{"compound": "Pt₂Ge₂TeS", "space_group": "P2₁", "system": "at 10 GPa", "method": "PET-OMAD-S (machine-learned potential)", "volume per atom [Å³ per atom]": 17.5}
{"compound": "RbIrS₂", "space_group": "R3̄m", "method": "GGA-PBEsol", "volume per atom [Å³ per atom]": 20.4}
{"compound": "MnRuNiGa", "space_group": "I4̄m2", "method": "HSE", "volume per atom [Å³ per atom]": 13.1}
{"compound": "CdBe₄SSe₄", "space_group": "I4̄m2", "method": "HSE", "volume per atom [Å³ per atom]": 18.5}
{"compound": "TiPd₂", "space_group": "I4/mmm", "method": "HSE", "volume per atom [Å³ per atom]": 15.2}
{"compound": "TaPt₂Al", "space_group": "P4/mmm", "method": "PET-OMat-S (machine-learned potential)", "volume per atom [Å³ per atom]": 15.5}
{"compound": "BaAu2P4", "space_group": "I4/mmm", "method": "MACE-MPA-0 (machine-learned potential)", "volume per atom [Å³ per atom]": 22.7, "experimental value": "BaAu2P4 (Fddd): volume 22.54 Å³/atom (293 K, diffraction)"}
{"compound": "Ta₂W₃Mn", "space_group": "R3̄m", "method": "r²SCAN", "volume per atom [Å³ per atom]": 16.5}